DFT results

Formula; Symmetry; System; Theory; Remark; Result; expt.
Hf3ZrS5Te3; P3m1; +1.6% biaxial strain in the (0001) plane; sX-LDA; doubtful: the gap is so narrow that the bands may be crossed or inverted; theoretical minimum direct energy gap 0.466 eV; -
C5H5NTe3; P-1; under 4.5 GPa; HSE06+D3(BJ); -; theoretical minimum direct energy gap 0.691 eV; -
WNb2; P-1; -; PET-MAD-S 1.6 (machine-learned potential); -; heat of formation -0.03 eV per atom; -
Pt2Zn; Fd-3m; -; r²SCAN+SOC; -; heat of formation 0.00 eV per atom; -
Hg5SnSe5Te; Pmm2; -; PET-OMAD-S (machine-learned potential); -; atomic volume 31.0 Å³ per atom; -
K2CAs2; C2/m; -; HLE17; -; effective mass of electrons 1.51 m₀; -
In3As2Sb; Immm; -; PBEsol; -; atomic volume 24.2 Å³ per atom; -
indium metal (In); Pa-3; -; PBEsol; -; atomic volume 26.2 Å³ per atom; In (I4/mmm): volume = 25.49 Å³/atom (diffraction)
Fe4Ni2GaPb; P-4m2; -; r2SCAN; -; total magnetic moment per atom 1.37 μB per atom; -
Sc3BiO; Pm-3m; -; r2SCAN; -; heat of formation -1.45 eV per atom; -
Ca2SbH; P4/nmm; -; PET-OMat-S (machine-learned potential); -; "c44 24.56 GPa; isotropic Poisson ratio (VRH) 0.205; longitudinal wave speed cL in a polycrystal 4.710 km s⁻¹; aggregate shear-wave velocity VS 2.869 km s⁻¹; θD from elastic constants 331.4 K"; -
ZrRuSi; P4/nmm; -; PBEsol; -; "DOS within ~0.2 eV of EF 0.566 states/eV per atom; relative total energy (Pnma phase taken as zero) 124.8 meV/atom"; -